Crystal & Space group & Theory & Atomic volume [Å3/atom] & expt. \\
\hline
WTiSi$_2$ & Imm2 & r²SCAN & 15 & - \\
Mg$_3$Zn$_4$S$_5$Se$_2$ & R3m & HSE06 & 22 & - \\
CaPbSSe & R3m & r²SCAN & 27 & - \\
Cu$_2$ZnPbO$_4$ & C2/m & PET-MAD-S 1.6 (machine-learned potential) & 13 & - \\
LaScNi2Al2 & P-3m1 & r²SCAN & 19 & - \\
Na$_2$O & P-3m1 & rev-vdW-DF2 & 18 & Na2O (Fm-3m): volume 14.25 Å³/atom (diffraction) \\
Si$_2$GeC & Cm & r²SCAN & 15 & - \\
BaSr3H4P4 & Imm2 & PET-MAD-S 1.6 (machine-learned potential) & 23 & - \\